DFT results

DFT (PBEsol) run on Ni₅AgCo₂ [P2, #3], biaxial ε∥ = +1.5%, (001) plane finished: calculated electronic band gap = 0.00 eV
GW (G0W0@r2SCAN) run on PtCdLa₂O₆ [R3̄, #148], ε = +2.4% along [11̄00], all other strain components zero finished: calculated electronic band gap = 3.30 eV
HSE06 hybrid DFT run on Sc₃Sb₂Te [P3̄m1, #164], constrained to the Y₃Sb₂Te lattice finished: calculated electronic band gap = 0.00 eV
DFT (PBEsol) run on Ir₄V₂Ti₂ScY [C222, #21], biaxial ε∥ = -4.5%, (001) plane finished: calculated electronic band gap = 0.00 eV
DFT-LDA run on Al₅Mo [R32, #155] finished: calculated electronic band gap = 0.00 eV
HSE06 hybrid DFT run on Fe3Co3Pd4 [P3m1] finished: calculated electronic band gap = 0.00 eV
DFT-LDA run on HfOS [P213], +3% uniaxial strain along [001] finished: calculated electronic band gap = 2.61 eV
rev-vdW-DF2 run on Hf2PtS6 [R-3], on the lattice of Hf2PtSe6 finished: calculated electronic band gap = 1.39 eV
DFT (PBEsol) run on MnIr [P4/mmm, #123], biaxial ε∥ = +1.5%, (001) plane finished: calculated electronic band gap = 0.00 eV
DFT (PBEsol) run on GaHf₆Si [P6̄m2, #187] finished: calculated electronic band gap = 0.00 eV
WC run on In5GaP2As4 [P4mm], at 4.5 GPa finished: calculated electronic band gap = 0.00 eV
B1WC run on CoRb₃H₆ [Fm3̄m, #225], biaxial ε∥ = -1.2%, (111) plane finished: calculated electronic band gap = 3.92 eV
M06-2X run on BiInRb₂I₆ [Fm3̄m, #225] finished: calculated electronic band gap = 2.73 eV
HSE06 hybrid DFT run on Al₂Ga₂ZnMgO₈ [Imm2, #44], biaxial ε∥ = -1.5%, (001) plane finished: calculated electronic band gap = 5.52 eV
r2SCAN+SOC run on W3Co2Al3 [P-62m], +2.4% biaxial strain in the (11-20) plane, other dimensions held finished: calculated electronic band gap = 0.00 eV
DFT (PBEsol) run on RhNiCo₂W₂ [C2, #5] finished: calculated electronic band gap = 0.00 eV
HISS run on Mn4Si7 [P-4c2], +1.6% uniaxial strain along [001] finished: calculated electronic band gap = 1.45 eV [measured: unstrained Mn4Si7 (P-4c2): band gap = 0.6 eV (from intrinsic conduction above 500 C, compositions MnSi1.73 to MnSi1.75)]
r2SCAN meta-GGA run on PdNiCu3 [C2/c] finished: calculated electronic band gap = 0.00 eV
HSE06 hybrid DFT run on Si₂CO₆ [C2, #5], +1.5% biaxial (001) strain at constant perpendicular cell length finished: calculated electronic band gap = 8.03 eV
HSE06 hybrid DFT run on Bi₂Al₄SeS [I4̄m2, #119] finished: calculated electronic band gap = 0.00 eV
rev-vdW-DF2 run on Sn₄CGe₃ [P3m1, #156] finished: calculated electronic band gap = 0.00 eV
HSE06 hybrid DFT run on wolframite TaInO₄, biaxial ε∥ = -1%, (010) plane finished: calculated electronic band gap = 5.33 eV
r2SCAN-L run on Al₄Pt₃CoNb₄ [Pm, #6], ε_[010] = -2.4%, uniaxial finished: calculated electronic band gap = 0.00 eV
BEEF-vdW run on CuTlSe [P6₃/mmc, #194] (remark: doubtful: so small a gap may close between the k-points) finished: calculated electronic band gap = 0.07 eV [measured: CuTlSe (P4/nmm): band gap = 0.56 eV (polycrystal, doped, Arrhenius fit of Hall carrier density)]